Formula & Space group & System & Method & Remark & Result & experiment \\
\hline
MoSeTe & - & isolated sheet, -2.4% in-plane biaxial strain & MACE-MPA-0 (machine-learned potential) & without LO-TO splitting & highest phonon wavenumber at q = 0 (without LO–TO splitting) 310 cm⁻¹ & - \\
HfSn3Se8 & Pm-3m & pressure: 4 GPa & DFT-PBEsol & - & a-axis length 6.555 angstrom; crystal density 6.875 g/cc; avg. NN distance r_NN 2.758 angstrom; minimum first-shell distance around Hf 2.717 angstrom; maximum distance from Hf to its first-shell neighbors 2.717 angstrom; volume change -5.750 % & - \\
MgZn3O4 & P3m1 & -3% biaxial strain in the (0001) plane & DFT-PBE & - & calculated energy gap 1.06 eV & Mg0.25Zn0.75O (alloy, wurtzite, P63mc): band gap = 3.8 eV (film, 300 K, optical absorption) \\
ordered Sn0.5Si0.5O2 & Pmma & - & LAK & - & m_e* 0.53 m0 & - \\